{"compound": "CaCsH4Rb", "space_group": "No. 63", "method": "SCAN+rVV10", "volume [Å³ per atom]": 21.8}
{"compound": "ordered In0.75Ga0.25P", "space_group": "No. 38", "system": "+0.75% biaxial strain in the (001) plane", "method": "r2SCAN", "volume [Å³ per atom]": 24.5}
{"compound": "AgScF4", "space_group": "P4/mmm", "method": "PBEsol", "volume [Å³ per atom]": 12.5}
{"compound": "N5Zr4", "space_group": "No. 87", "system": "-0.8% biaxial strain in the (001) plane", "method": "PBEsol", "volume [Å³ per atom]": 12.6}
{"compound": "BaBrPSr", "space_group": "No. 160", "method": "PET-OMat-S (machine-learned potential)", "volume [Å³ per atom]": 35.4}
{"compound": "NaNbO6W", "space_group": "No. 113", "system": "-0.5% biaxial strain in the (001) plane", "method": "PET-MAD-S 1.6 (machine-learned potential)", "volume [Å³ per atom]": 12.3}
{"compound": "IrRh8RuV2", "space_group": "No. 12", "method": "SevenNet-0 (machine-learned potential)", "volume [Å³ per atom]": 14.1}
{"compound": "BaO6RuTi", "space_group": "No. 163", "method": "r2SCAN", "volume [Å³ per atom]": 14.7}
{"compound": "CNb2Se2", "space_group": "No. 166", "system": "started as R-3m", "method": "r2SCAN+D3(BJ)", "volume [Å³ per atom]": 17.3}
{"compound": "neptunium tribromide (NpBr3)", "space_group": "No. 176", "system": "+2.4% biaxial strain in the (0001) plane", "method": "CHGNet 0.3.0 (machine-learned potential)", "remark": "doubtful: it relaxed to a cell whose proportions differ from the given one's by over 8%", "volume [Å³ per atom]": 33.7, "lab value": "unstrained NpBr3 (P63/m): volume = 29.73 Å³/atom (diffraction)"}
{"compound": "V3Mo5", "space_group": "Im-3m", "method": "PBEsol", "volume [Å³ per atom]": 14.4}
{"compound": "karrooite (magnesium dititanate)", "space_group": "No. 63", "system": "-0.8% biaxial strain in the (010) plane", "method": "r2SCAN", "volume [Å³ per atom]": 11.3, "lab value": "unstrained MgTi2O5 (Cmcm): volume = 11.37 Å³/atom (diffraction)"}
{"compound": "Cd2Cu4HfS8Sn", "space_group": "No. 38", "system": "+1.6% uniaxial strain along [100]", "method": "HSE06", "volume [Å³ per atom]": 21.6}
{"compound": "monoclinic gadolinium oxide", "method": "rigid-ion Morse (force field)", "volume [Å³ per atom]": 14.8, "lab value": "Gd2O3 (Ia-3): volume = 15.70 Å³/atom (diffraction)"}
{"compound": "RbSe4TlY2", "space_group": "No. 187", "method": "PBEsol", "volume [Å³ per atom]": 28.7}
{"compound": "IrB", "space_group": "Cmcm", "method": "PBEsol", "volume [Å³ per atom]": 11.1}
{"compound": "Co4Mo2NbTa", "space_group": "No. 115", "method": "PET-OMat-S (machine-learned potential)", "volume [Å³ per atom]": 13.7}
{"compound": "Au2Ba", "space_group": "No. 65", "method": "r2SCAN+SOC", "volume [Å³ per atom]": 28.2, "lab value": "Au2Ba (P6/mmm): volume = 27.44 Å³/atom (diffraction)"}
{"compound": "Zr2IrAu", "space_group": "Pmc21", "method": "PET-OMat-S (machine-learned potential)", "volume [Å³ per atom]": 19.6}
{"compound": "Rb3KBe2Pb2", "space_group": "Pm", "method": "PET-OMAD-S (machine-learned potential)", "volume [Å³ per atom]": 35.7}
{"compound": "NbZn2Co", "space_group": "P4/mmm", "method": "HSE06", "volume [Å³ per atom]": 13.9}
{"compound": "C6H12N2PdS4", "space_group": "No. 2", "system": "at 4.5 GPa", "method": "PET-OMat-S+D3(BJ) (machine-learned potential)", "volume [Å³ per atom]": 9.1}
{"compound": "ordered CdS0.5Te0.5", "space_group": "No. 122", "method": "PBEsol", "volume [Å³ per atom]": 28.9}
{"compound": "MgPb4Se5", "space_group": "No. 166", "method": "PBEsol", "volume [Å³ per atom]": 26.8}